First-principles data

Q: What does PBE give for fluorite-type PtSn$_{2}$ (space group Fm$\bar{3}$m, No. 225)?
A: The cell volume per atom is 23.9 Å^3/atom.
In experiments on PtSn2 (Fm-3m), the volume is 22.19 Å³/atom (diffraction).

Q: What does PET-OMat-S (machine-learned potential) give for hexagonal CoNi$_{4}$Cu$_{5}$ (space group P$\bar{6}$m2, No. 187)?
A: The cell volume per atom is 11.2 Å^3/atom.

Q: What does PET-OMat-S (machine-learned potential) give for orthorhombic HfZrTi$_{2}$O$_{8}$ (space group Pmmm, No. 47)?
A: The cell volume per atom is 11.8 Å^3/atom.

Task: estimate the PBE result for CsTlF3 (space group Fm-3m).
Answer: cell volume per atom 23.1 Å^3/atom

Q: What does r²SCAN give for trigonal SrZn$_{2}$N$_{2}$ (space group P$\bar{3}$m1, No. 164)?
A: The cell volume per atom is 13.5 Å^3/atom.

Task: estimate the MACE-MPA-0 (machine-learned potential) result for orthorhombic Pb$_{2}$SnHfS$_{6}$ (space group Amm2, No. 38) (remark: doubtful: it relaxed to a cell whose proportions differ from the given one's by over 8%).
Answer: cell volume per atom 26.8 Å^3/atom

Task: estimate the r²SCAN result for tetragonal Ba$_{2}$TiZrO$_{6}$ (space group P4/mmm, No. 123) (+2% [100] uniaxial strain).
Answer: cell volume per atom 13.9 Å^3/atom

Task: estimate the SevenNet-0 (machine-learned potential) result for Ga3As2Sb (space group P3m1).
Answer: cell volume per atom 25.7 Å^3/atom

Task: estimate the PET-OMat-S (machine-learned potential) result for rhombohedral ordered Ge$_{0.3}$Si$_{0.7}$ (space group R3m, No. 160) ((0001) plane strained biaxially by +3%).
Answer: cell volume per atom 22.4 Å^3/atom

Task: estimate the PBEsol result for cubic perovskite BaTiO$_{3}$ ((001) plane strained biaxially by -1.5%).
Answer: cell volume per atom 12.4 Å^3/atom
Experiment gives unstrained BaTiO3 (Pm-3m) a volume of 12.86 Å³/atom (diffraction).

Task: estimate the non-SCC DFTB (tight binding) result for monoclinic SiO$_{2}$ (space group C2/c, No. 15) (-1.5% [001] uniaxial strain).
Answer: cell volume per atom 13.7 Å^3/atom
In the lab, unstrained SiO2 (C2/c) shows a volume of 17.22 Å³/atom (diffraction).

Task: estimate the PBE result for Pt3PdSi4 (space group Pm).
Answer: cell volume per atom 15.4 Å^3/atom